{"formula": "hexagonal BN", "xc": "GFN1-xTB (tight binding)", "V/N [Å³/atom]": 9, "observed": "volume = 9.04 Å³/atom (diffraction)"}